PBE+D3(BJ) gives SnNCl (P3m1) a computed band gap of 0.82 eV. DFT-PBE gives LiBi<sub>2</sub>NbO<sub>6</sub> (Pm) a computed smallest direct gap of 2.797 eV. vdW-DF gives WTaSeTe<sub>3</sub> (P3m1) a computed band gap of 0.00 eV. DFT-PBEsol predicts that WRuO<sub>4</sub> (Cmmm) (-1.5% biaxial strain in the (100) plane) has a volume of 10.4 Å³ per atom. WC gives NbAlN<sub>2</sub> (P3m1) (on the lattice of WAlN2) a density of states within about 0.2 eV of the Fermi level of 0.547 states/eV per atom and a mean Fermi velocity of 2.441 10⁵ m/s. PET-OMat-S (machine-learned potential) predicts that La2CoIn5Ga5 (I-4m2) has an elastic constant C44 of 0.83 GPa. optB88-vdW gives Nb2Mo3 (I4/mmm) a computed band gap of 0.00 eV. revTPSS gives fcc rhodium a volume of 13.7 Å³ per atom. In experiments on it, the volume is 13.75 Å³/atom (diffraction). LAK predicts that MoTaSe2Te2 (P3m1) has a computed band gap of 0.00 eV. DFT-PBEsol gives InGa2Al3N6 (P3m1) (-2% uniaxial strain along [0001]) a volume of 11.4 Å³ per atom. SCAN predicts that Mg<sub>3</sub>ZnO<sub>4</sub> (Cmmm) (remark: doubtful: it includes the strain energy of another functional's geometry) has an energy relative to the P21/m structure of -1.36 meV/atom. PET-OMAD-S (machine-learned potential) predicts that SnPb<sub>5</sub>Ge<sub>6</sub> (P-4m2) has a lowest optical phonon at the zone centre (negative if imaginary) of 10.85 cm⁻¹. DFT (r2SCAN) gives Zr<sub>2</sub>AgC (P6<sub>3</sub>/mmc) a formation energy of -0.54 eV per atom. DFT-PBEsol predicts that TaNbCN (P3m1) (-2.4% biaxial strain in the (0001) plane) has a computed band gap of 0.00 eV. PBEsol+U gives titanium dioxide (P3<sub>2</sub>21) (-0.8% uniaxial strain along [1-100]) a computed smallest direct gap of 3.928 eV. Experimentally, unstrained TiO2 (anatase, I41/amd) has a smallest direct gap of 3.5 eV. r2SCAN+D3(BJ)-ATM predicts that InAl2BSb4 (R3m) has a computed band gap of 0.00 eV. GFN1-xTB (tight binding) predicts that NbWS<sub>3</sub>Se (P3m1) (+1% biaxial strain in the (0001) plane) has a density of states within about 0.2 eV of the Fermi level of 0.760 states/eV per atom, an energy relative to the unstrained cell of 1.963 meV/atom and a mean in-plane stress, positive in tension of 1.672 GPa. DFT-PBE predicts that Ga2GeSiO7 (Cm) has a volume of 11.5 Å³ per atom. DFT-PBE predicts that Li<sub>5</sub>TaO<sub>5</sub> (C2/m) (-0.75% uniaxial strain along [100]) has a volume of 9.9 Å³ per atom. DFT (r2SCAN) gives Li<sub>3</sub>La (Fm-3m) a lattice constant a of 7.516 Å, a density of 2.498 g/cm³, a mean distance to the nearest neighbour of 3.255 Å and a shortest distance from La to another atom of 3.255 Å. DFT-PBEsol predicts that CdZnSi2O6 (R3) (+3% uniaxial strain along [1-100]) has a volume of 9.9 Å³ per atom. DFT (LDA) gives HfZr<sub>2</sub>N<sub>3</sub> (C2/m) (C2/m order) a density of states within about 0.4 eV of the Fermi level of 0.314 states/eV per atom. GW (G0W0@PBE) predicts that rock-salt sodium bromide (+3% uniaxial strain along [001]) has a computed smallest direct gap of 6.358 eV. When unstrained NaBr (Fm-3m) is measured, the band gap is 7.4 eV. DFT-PBE predicts that zinc-blende InSb (F-43m) has a volume of 36.6 Å³ per atom. In the lab, InSb (F-43m) shows a volume of 33.98 Å³/atom (diffraction).